| crystal | symmetry | theory | MLIP-relaxed volume [Å³ per atom] | MLIP formation energy (MLIP-relaxed structures) [eV atom⁻¹] | ΔE_MLIP vs. competing phases (all phases MLIP-relaxed) [meV per atom] | measured |
|---|---|---|---|---|---|---|
| Ca2Zr3Se8 | R-3m | the learned potential PET-MAD, at its own relaxed structure and not DFT's | 30.42 | -0.436 | 1370 | - |
| W2O5 | P2/m | the learned potential PET-MAD, at its own relaxed structure and not DFT's | 12.87 | -2.183 | 72 | W2O5 (phase not stated): formation enthalpy = -337.9 kcal/mol (298 K) |
| Sr2Y2O5 | P2_1/m | the learned potential PET-MAD, at its own relaxed structure and not DFT's | 15.48 | -3.459 | 42 | - |
| CaTi5Ag | P-3m1 | the learned potential PET-MAD, at its own relaxed structure and not DFT's | 20.96 | -0.020 | 68 | - |
| RbBe12Sb2 | P-3 | the learned potential PET-MAD, at its own relaxed structure and not DFT's | 13.73 | 0.103 | 190 | - |
| RuSi2 | P4/mmm | the learned potential PET-MAD, at its own relaxed structure and not DFT's | 14.18 | -0.390 | 161 | RuSi2 (phase not stated): formation enthalpy = -16 kcal/mol (298 K) |
| SrTmSi2 | Cmcm | the learned potential PET-OMat, at its own relaxed structure and not DFT's | 23.70 | -0.513 | 129 | - |
| CoNi2P2 | Cmcm | the learned potential PET-OMATPES, at its own relaxed structure and not DFT's | 12.22 | -0.409 | 102 | - |
| La2SiN2S2 | P-1 | the learned potential PET-MAD, at its own relaxed structure and not DFT's | 21.22 | -1.901 | 106 | - |
| NiGe2 | Fm-3m | the learned potential PET-OMATPES, at its own relaxed structure and not DFT's | 15.27 | -0.110 | 60 | - |
| Ba2C3 | I-4m2 | the learned potential PET-MAD, at its own relaxed structure and not DFT's | 21.96 | -0.086 | 84 | - |
| AgScMoO5 | P3 | the learned potential PET-MAD, at its own relaxed structure and not DFT's | 13.10 | -2.246 | 86 | - |
| WB6 | R-3 | the learned potential PET-MAD, at its own relaxed structure and not DFT's | 8.55 | -0.067 | 122 | - |
| NbO2 | C2/m | the learned potential PET-MAD, at its own relaxed structure and not DFT's | 11.51 | -2.769 | 22 | NbO2 (I41/a): volume = 11.59 Å³/atom (diffraction), formation enthalpy = -796.2 kJ/mol (298 K) |
| Mg3In2O6 | Cmc2_1 | the learned potential PET-MAD, at its own relaxed structure and not DFT's | 10.64 | -2.402 | 70 | - |
| Sr3RuSb3 | P-1 | the learned potential PET-MAD, at its own relaxed structure and not DFT's | 31.89 | -0.916 | 93 | - |